Computed values

Formula	Space group	Case	Theory	Result	experiment
InCu7O4	C2/m	N replacing O (3-fold site), x_N = 8.33%	r²SCAN	theoretical widest gap near the Fermi level 0.295 eV; theoretical gap between filled and empty levels 0.000 eV	-
Y3RuO6	R-3	neutral Y-on-Ru antisite (site 1 of 2), 40-atom simulation cell	PBEsol	theoretical widest gap near the Fermi level 1.415 eV; theoretical gap between filled and empty levels 0.000 eV	-
RuAsSe	P21	Ge replacing As (site 1 of 2), sublattice concentration 1/12	r2SCAN+D3(BJ)-ATM	theoretical widest gap near the Fermi level 0.928 eV; theoretical gap between filled and empty levels 0.000 eV	-
sodium sulfite	P-3	neutral vacant Na site (site 3 of 3), 36-atom simulation cell	HSE06	theoretical widest gap near the Fermi level 4.671 eV; theoretical gap between filled and empty levels 1.761 eV; net spin moment of the cell 1 μB; largest spin moment on one atom 0.141 μB	-
Ag3SiF7	Cm	Sb replacing Si, sublattice concentration 1/4	HSE06	theoretical widest gap near the Fermi level 2.132 eV; theoretical gap between filled and empty levels 0.000 eV	-
Cs5Nb2S4Cl9	Immm	-	r2SCAN+D3(BJ)-ATM	theoretical widest gap near the Fermi level 2.074 eV; theoretical gap between filled and empty levels 2.074 eV	-
scheelite-type scandium vanadate	-	Zn replacing Sc, sublattice concentration 1/10	r²SCAN	theoretical widest gap near the Fermi level 2.649 eV; theoretical gap between filled and empty levels 0.000 eV	undoped ScVO4 (I41/amd): optical gap 3.49 eV (77 K, lowest band of the luminescence excitation spectrum)
In8Al15GeP24	R3	-	HSE06	theoretical widest gap near the Fermi level 1.519 eV; theoretical gap between filled and empty levels 0.339 eV; largest spin moment on one atom 0.147 μB	-